Computed values

compound & symmetry & system & lab value & theory & remark & result \\
\hline
FeRuBa$_{2}$O$_{6}$ & Fm$\bar{3}$m, no. 225 & -1.5% [111] uniaxial strain & - & rev-vdW-DF2+U+SOC & - & electronic density of states near the Fermi level (within about 0.2 eV) 0.481 states/eV per atom; largest atomic spin magnetic moment 4.155 μ_B; maximum magnitude of the site-projected orbital moment 0.037 μ_B \\
Ni$_{2}$PdPtMn$_{2}$ & P4/mmm, no. 123 & 2 GPa & - & vdW-DF-cx & - & calculated energy gap 0.00 eV \\
Lu6Cu2ZnAg3 & I4mm & - & - & r2SCAN & - & V/N 20.9 Å^3/atom \\
AlB$_{2}$N$_{3}$ & P6$_{3}$/m, no. 176 & - & - & GW (G₀W₀@r²SCAN) & - & calculated energy gap 4.53 eV \\
vanadium(III) bromide & C2/m, no. 12 & (001)-layered antiferromagnetic order & - & r²SCAN+D3(BJ) & - & V/N 27.1 Å^3/atom \\
AgCaTe$_{2}$ & P4/mmm, no. 123 & - & - & PBEsol & - & ΔE$_{f}$ -0.70 eV/atom \\
ZrGeO4 & I41/a & -1.5% biaxial strain in the (001) plane & unstrained ZrGeO4 (I41/a): volume = 10.41 Å³/atom (diffraction) & r2SCAN & - & V/N 10.3 Å^3/atom \\
Sn$_{3}$TiS$_{8}$ & P3m1, no. 156 & -2% [1$\bar{1}$00] uniaxial strain & - & SevenNet-l3i5+D3(BJ) (machine-learned potential) & - & V/N 21.5 Å^3/atom \\
Pt$_{2}$SrSbGe & P4/nmm, no. 129 & - & - & HSE06 & doubtful: it includes the strain energy of another functional's geometry & ΔE$_{f}$ -0.87 eV/atom \\
CsLuCdSe3 & Cmcm & - & - & PBEsol & - & electron effective mass m* 0.21 m0 \\
ScTa3B4 & Pmm2 & - & - & r2SCAN & - & electronic density of states near the Fermi level (within about 0.2 eV) 0.339 states/eV per atom \\
Mn$_{3}$CrMo$_{2}$ & R$\bar{3}$m, no. 166 & - & - & RPA@r²SCAN & doubtful: it includes the strain energy of another functional's geometry & ΔE$_{f}$ 0.00 eV/atom \\
In$_{4}$CdP$_{4}$S & R3m, no. 160 & - & - & PBEsol & - & ΔE$_{f}$ -0.28 eV/atom \\
MgCrFe2B4 & Pmmm & - & - & PBEsol & - & electronic density of states near the Fermi level (within about 0.2 eV) 0.404 states/eV per atom; electron spin polarization in an energy window around E$_{F}$ 6.70 %; largest atomic spin magnetic moment 1.076 μ_B; modulus of rigidity (Hill average) 133.7 GPa; VRH-averaged elastic modulus E 325.9 GPa; ν$_{H}$ 0.219 \\
Ca$_{2}$CdPBi & Cmc2$_{1}$, no. 36 & -1.5% [100] uniaxial strain & - & r²SCANh & - & calculated energy gap 0.92 eV \\
LiYbAg2P2 & P-3m1 & - & - & PET-OMat-S (machine-learned potential) & - & V/N 17.3 Å^3/atom \\
InO & P41212 & - & - & HSE06 & - & strong-absorption onset (α = 10 μm⁻¹) 3.717 eV; 589 nm reflectivity 11.24 %; n(589 nm) 2.009; extinction coefficient k at 589 nm 0.000; n(193 nm) 1.575; extinction coefficient k at 193 nm 0.913 \\
Li$_{3}$NiBa$_{2}$Si$_{2}$ & P3m1, no. 156 & - & - & PBEsol & - & ΔE$_{f}$ -0.27 eV/atom \\
WHf$_{3}$N$_{6}$ & Cmc2$_{1}$, no. 36 & - & - & r2SCAN & doubtful & directional harmonic mean hole mass ⟨1/m$_{h}$*⟩⁻¹ 1.442 m0 \\
Ni$_{3}$IrZr$_{2}$Si$_{4}$ & P$\bar{4}$m2, no. 115 & +0.5% (001) biaxial strain & - & TPSS & - & electronic density of states near the Fermi level (within about 0.2 eV) 0.396 states/eV per atom \\
Y3Au2Ag3 & P-62m & - & - & RPA@r²SCAN & - & ΔE$_{f}$ -0.54 eV/atom \\
Mg$_{2}$SnF$_{6}$ & P$\bar{6}$2m, no. 189 & -0.5% [0001] uniaxial strain & - & PBEsol & - & lowest zone-center optical phonon frequency (negative if imaginary) 42.10 cm-1; mean high-frequency relative permittivity 2.590; direction-averaged n(0) 1.609; signed birefringence (n$_{ε}$ − n$_{ω}$) 0.021 \\
Au$_{3}$W & Pmmn, no. 59 & - & - & HSE06 & - & ΔE$_{f}$ 0.63 eV/atom \\
VSe & P63/mmc & -2% biaxial strain in the (0001) plane & - & PBEsol+DMFT & not the ground state & largest long-lived d-shell local moment in the paramagnetic state 2.937 μ_B; instantaneous d-shell moment (maximum over sites) 3.092 μ_B \\
GaBa$_{2}$O$_{3}$Br & P4/nmm, no. 129 & - & - & HSE06 & - & electron effective mass m* 0.38 m0 \\
AlIn$_{2}$PAs$_{2}$ & Pm, no. 6 & +2% [001] uniaxial strain & - & r2SCAN & - & V/N 25.9 Å^3/atom \\
CoMo$_{5}$Ta$_{2}$ & Pmmm, no. 47 & - & - & HSE06 & - & electronic density of states near the Fermi level (within about 0.2 eV) 0.395 states/eV per atom; electron spin polarization in an energy window around E$_{F}$ -0.46 %; largest atomic spin magnetic moment 1.911 μ_B \\
InSbSe$_{3}$ & P3m1, no. 156 & - & - & r²SCAN+SOC & - & directional harmonic mean hole mass ⟨1/m$_{h}$*⟩⁻¹ 0.459 m0 \\
MoMg$_{2}$Se$_{5}$ & Cmcm, no. 63 & 15 GPa & - & HSE06 & - & calculated energy gap 0.00 eV \\
CoCu4In3 & P3m1 & - & - & LDA & - & magnetic moment 0.21 Bohr magnetons per atom \\
NbVZrSb & I4/mmm, no. 139 & - & - & HISS & - & electronic density of states near the Fermi level (within about 0.2 eV) 0.388 states/eV per atom \\
cadmium tin arsenide & Ama2, no. 40 & - & CdSnAs2 (I-42d): refractive index = 3.7 (experimental value quoted from a compilation) & r²SCAN+D3(BJ) & - & 589 nm reflectivity 33.33 %; n(589 nm) 3.338; extinction coefficient k at 589 nm 1.100; n(193 nm) 1.253; extinction coefficient k at 193 nm 2.350 \\